At the DFT (PBEsol) level, O4 Ti1 Zr1 (space group Pc) (under uniaxial strain of +1.5% in the [100] direction, other dimensions fixed) shows an elastic strain energy of 2.345 meV atom⁻¹ and a σ_uniaxial (tensile > 0) of 5.112 GPa.

At the PW91 level, InScSi2O7 (space group C2) shows an average electron effective mass of 0.54 m_e.

According to MACE-MPA-0 (machine-learned potential), Pd1 Ti2 Zn1 (space group P4/mmm) (-1% equibiaxial strain in (001)) has a lowest optical-branch frequency at the BZ center (negative for an imaginary mode) of 105.5 cm^-1.

According to MS2, B32 NaTl has a near-Fermi-level density of states (DOS, window half-width ≈ 0.2 eV) of 0.367 states/eV per atom and an average Fermi velocity of 6.760 10⁵ m/s.

According to r2SCAN meta-GGA, Ir2 Ni1 Pt1 Si4 (space group Pm) has a ΔEf of -0.7 eV/atom.

At the DFT (PBEsol) level, C9 Si7 (space group Pm) shows a theoretical band-gap energy of 0.0 eV.

At the DFT (PBEsol) level, MgCdW2O8 (space group P2) (remark: doubtful) shows a directionally averaged hole effective mass (harmonic mean) of 2.277 m_e.

According to PBE+D3(BJ), calcite LuBO3 (space group R-3c) ((0001) in-plane biaxial strain of +2%, no out-of-plane cell relaxation) has a directionally averaged hole effective mass (harmonic mean) of 1.395 m_e, an elastic strain energy of 11.23 meV atom⁻¹ and a half-trace of the in-plane stress tensor (compression negative) of 7.513 GPa.

According to MACE-MPA-0 (machine-learned potential), rutile MnO2 has a V/N of 10 Å³/atom. Experimentally, it has a volume of 9.26 Å³/atom (diffraction).

At the DFT (PBEsol) level, Au2 O4 Rb1 Tl1 (space group Amm2) (in the CsRbAu2O4 lattice) shows an average nearest-neighbor distance of 2.208 angstrom and an average nearest-neighbor distance at the 6-coordinate Tl site of 3.002 angstrom.

At the RPBE level, cubic GaAs (remark: doubtful: the gap is so narrow that the bands may be crossed or inverted) shows a theoretical band-gap energy of 0.0 eV. Experimentally, GaAs (F-43m) has a band gap of 1.43 eV (sphalerite, at Γ).

According to DFT-LDA, B4P3N (space group P-43m) has a bulk modulus B of 200 GPa.

At the DFT (PBE) level, rocksalt TiC (space group Fm-3m) shows a V/N of 10 Å³/atom. When it is measured, the volume is 10.13 Å³/atom (diffraction).

At the DFT (PBEsol) level, Cd3 Ge3 Ni4 (space group P2/m) (under 10 GPa pressure) shows a maximum first-shell Cd–neighbour separation r_max of 3.047 angstrom and a relative volume change of -6.696 %.

According to DFT (PBEsol), Na4 O5 Te1 (space group P-1) (+3.6% equibiaxial strain in (001)) has a maximum first-shell O–neighbour separation r_max of 2.085 angstrom and a relative change in the (001) interplanar spacing of -1.494 %.

At the DFT (PBEsol) level, Mn2SiMoO7 (space group Cm) shows an average nearest-neighbor distance at the 4-coordinate Si site of 1.644 angstrom.

At the PET-OMAD-S (machine-learned potential) level, MoN (space group P63/mmc) (at 4 GPa) shows a V/N of 10 Å³/atom. Experimentally, MoN (P63mc) at ambient pressure has a volume of 10.01 Å³/atom (diffraction).

At the PBEsol+SOC level, I1 Nb1 P1 (space group P3m1) shows a near-Fermi-level density of states (DOS, window half-width ≈ 0.2 eV) of 0.992 states/eV per atom and an average Fermi velocity of 2.995 10⁵ m/s.

At the rigid-ion Morse (force field) level, Mg3ZnO4 (space group Cmmm) (-1% biaxial strain in the (001) plane) (remark: without LO-TO splitting) shows a highest optical phonon frequency at Γ of 718 cm^-1.

According to PET-OMAD-S (machine-learned potential), SnSi3O8 (space group P3) (-3% biaxial strain in the (0001) plane) has a V/N of 17 Å³/atom.

According to MACE-MPA-0+D3(BJ) (machine-learned potential), trigonal Te (uniaxial strain ε = +1% along [1-100]) (remark: doubtful: it relaxed to a cell whose proportions differ from the given one's by over 8%) has a V/N of 31 Å³/atom. As measured, unstrained Te (P3121) has a volume of 33.99 Å³/atom (diffraction).

At the DFT (PBE) level, Cd1 Pb1 S1 Se1 (space group R3m) (remark: doubtful: it includes the strain energy of another functional's geometry) shows a ΔEf of -0.5 eV/atom.

According to revPBE, Zr3TiO8 (space group Pmm2) (remark: doubtful) has an average electron effective mass of 2.69 m_e.

According to PET-OMAD-S (machine-learned potential), Ge3 S1 Te2 (space group P-3m1) has an elastic stiffness c44 of 52.82 GPa.